When Cu3NbSe4 (P-43m) is measured, the band gap is 2.14 eV (powder, optical absorption). HSE06 with spin-orbit coupling predicts that sulvanite-type copper niobium selenide has a proportion of conduction band edge spin polarization along one axis, HSE06 hybrid functional of 50 %, a HSE06 spin splitting at the conduction band minimum of 0.000 meV, a bandgap calculated using HSE06 with SOC of 2.16 eV, a HSE06 spin-splitting energy ΔE at the VBM of 0.000 meV, a ΔSO (HSE06+SOC) of 0.108 eV and a linear spin-splitting coefficient at the conduction band minimum (HSE06) of 0.09 eV Å.
HSE06 with spin-orbit coupling predicts that CuAu-ordered Ga₀.₅Al₀.₅As has a proportion of conduction band edge spin polarization along one axis, HSE06 hybrid functional of 55 %, a HSE06 spin splitting at the conduction band minimum of 0.000 meV, a bandgap calculated using HSE06 with SOC of 1.77 eV, a HSE06 spin-splitting energy ΔE at the VBM of 0.000 meV, a ΔSO (HSE06+SOC) of 0.342 eV and a HSE06 linear spin-splitting constant α_VBM of 0.005 eV Å.